C9H3Br2NO2S [C2/c]
functional: r2SCAN+D4
volume: 13.7 Å³/atom

ZrTiV3Ni [R3m]
functional: PBEsol
volume: 14.6 Å³/atom

Ir7Nb5 [Pmm2], [010] axis strained uniaxially by +1.2%
functional: CHGNet 0.3.0 (machine-learned potential)
volume: 16.1 Å³/atom

alpha-AgGaO2 [R-3m]
functional: SevenNet-0 (machine-learned potential)
volume: 12.6 Å³/atom
observed: AgGaO2 (Pna21): volume = 13.59 Å³/atom (293 K, diffraction)

cubic O3SrTi [Pm-3m], +2.4% (111) biaxial strain
functional: PBEsol
volume: 12.2 Å³/atom
observed: unstrained O3SrTi (Pm-3m): volume = 11.91 Å³/atom (diffraction)

orthorhombic SiS2 [Ibam], +2% uniaxial strain along [001]
functional: HSE06+D3
volume: 26.5 Å³/atom
observed: unstrained SiS2 (Ibam): volume = 24.65 Å³/atom (diffraction)

Al5Sb3Te3 [Pmm2], +1% (001) biaxial strain
functional: PET-OMat-S+D3(BJ) (machine-learned potential)
volume: 30.5 Å³/atom

Au6BaCa3Cu2 [R3m]
functional: HSE06
volume: 21.6 Å³/atom

Cu4MgTa [F-43m]
functional: r2SCAN
volume: 13.6 Å³/atom

Ge4N8SiSn [I-4]
functional: SCAN
volume: 11.7 Å³/atom

Br5Cs2Li2Na [C2/m]
functional: PET-OMat-S (machine-learned potential)
volume: 34.0 Å³/atom

LiNbO3-type ZnSnO3 [R3c], +1.2% uniaxial strain along [1-100]
functional: rigid-ion Morse (force field)
volume: 11.1 Å³/atom

C3H6N8 [P-1], at 1 GPa
functional: HSE06+D3(BJ)
volume: 8.2 Å³/atom
observed: C3H6N8 (P-1) at ambient pressure: volume = 8.57 Å³/atom (150 K, diffraction)

As3PRu2 [Pm], -2.4% (001) biaxial strain
functional: r2SCAN
volume: 15.7 Å³/atom

Cu2GaMn [Fm-3m], initially in the Fm-3m phase
functional: LDA
volume: 12.1 Å³/atom

CoIrLaO6 [P312]
functional: MACE-MPA-0 (machine-learned potential)
volume: 13.1 Å³/atom

AgC4N3 [Ima2], +0.8% biaxial strain in the (010) plane
functional: rev-vdW-DF2
volume: 15.3 Å³/atom

B2CrNb [Amm2]
functional: r2SCAN
volume: 9.9 Å³/atom

N5Nb4Ta [R-3m], pressure: 4.5 GPa
functional: MACE-MPA-0 (machine-learned potential)
volume: 10.9 Å³/atom

CrCu2Li2Te4 [C2/m]
functional: PET-OMat-S (machine-learned potential)
volume: 22.2 Å³/atom

In2O4Sr [R-3m]
functional: rev-vdW-DF2
volume: 16.1 Å³/atom
observed: In2O4Sr (Pnma): volume = 13.10 Å³/atom (diffraction)

Ca2SnPbAsP [P4mm], +3% biaxial strain in the (001) plane
functional: PET-OMat-S (machine-learned potential)
volume: 29.3 Å³/atom

Ag2Al4CuPt [P3m1]
functional: r2SCAN
volume: 15.8 Å³/atom

In2AlGaSe4 [P1], -1.6% biaxial strain in the (010) plane
functional: PBEsol
volume: 25.3 Å³/atom

Ni3PdPt4 [I4/mmm], +0.5% (110) biaxial strain
functional: EAM (force field)
volume: 13.3 Å³/atom

SSeZn2 [R3m], pressure: 3 GPa
functional: r2SCAN
volume: 20.3 Å³/atom

OPdS2Sr [Cmcm]
functional: PBEsol
volume: 18.1 Å³/atom

In5SnSb2AsTe [P1], +1% biaxial strain in the (001) plane
functional: r2SCAN
volume: 34.7 Å³/atom

S8TiVZr2 [P-3m1], pressure: 4 GPa
functional: rev-vdW-DF2
volume: 18.5 Å³/atom

Al4LaMo [Pmma]
functional: PET-OMat-S (machine-learned potential)
volume: 20.1 Å³/atom

AgCuHgSnTe4 [I-4], [100] axis strained uniaxially by -1.5%
functional: PBEsol
volume: 31.0 Å³/atom

Au3In2Ni4 [C2/m]
functional: PET-OMAD-S (machine-learned potential)
volume: 14.5 Å³/atom